Simulation summary

crystal & space group & case & theory & remark & result & experimental value \\
\hline
C5Si5SnTa & P3 & uniaxial strain ∥ [11-20]: -3% & DFT-PBEsol & - & D(E) averaged from about 0.4 eV below to about 0.4 eV above E_F 0.235 states/eV per atom & - \\
MoTaW2 & P2/m & uniaxial strain ∥ [010]: +2% & DFT-PBEsol & - & distance from molybdenum to the furthest atom in its first coordination sphere 2.773 angstrom; average transverse strain -0.588 % & - \\
rocksalt lithium chloride & - & -2% equibiaxial strain in (110) & DFT-PBEsol & - & min. optical phonon freq. at Γ (imag. as negative) 213.1 cm⁻¹; orientationally averaged electronic relative permittivity ε_r,∞ 3.123; isotropically averaged refractive index n(λ → ∞) 1.767 & unstrained LiCl (Fm-3m): electronic permittivity = 2.75, refractive index = 1.662 (at 589 nm, 298 K) \\
ordered Al0.5In0.5As & P4/mmm & - & DFT-PBEsol & - & D(E) averaged from about 0.2 eV below to about 0.2 eV above E_F 0.350 states/eV per atom; avg. Fermi velocity v_F 9.536 10⁵ m/s & - \\
AlBiFe2O6 & R3 & on the lattice of ScBiFe2O6 & r2SCAN+rVV10 & - & net magnetization 1.00 μB/atom & - \\
TaWS2Se2 & P3m1 & +2.4% biaxial strain in the (0001) plane & DFT-PBE & - & D(E) averaged from about 0.2 eV below to about 0.2 eV above E_F 0.426 states/eV per atom & - \\
C2InLa6Zn & P4/mmm & - & SevenNet-0 (machine-learned potential) & without LO-TO splitting & top zone-centre optical mode 362 cm⁻¹ & - \\
Sn2SbVO6 & Pmm2 & - & DFT-PBE & - & net magnetization 0.07 μB/atom & - \\
Ba2CoH6O6 & P2_1/c & +3.6% equibiaxial strain in (010) & SevenNet-l3i5 (machine-learned potential) & - & atomic volume 11.7 Å³ per atom & unstrained Ba2CoH6O6 (P21/c): volume = 10.73 Å³/atom (298 K, diffraction) \\
alpha-sodium aluminate & - & uniaxial strain ∥ [1-100]: -1% & revPBE & - & calculated band gap 4.92 eV & - \\
O6TeW & P4/mmm & P = 5 GPa & DFT-PBEsol & - & D(E) averaged from about 0.2 eV below to about 0.2 eV above E_F 0.038 states/eV per atom & - \\
GeO6Sc2Sn & R3 & - & DFT-PBE & - & conduction-band effective mass 0.84 m_0 & - \\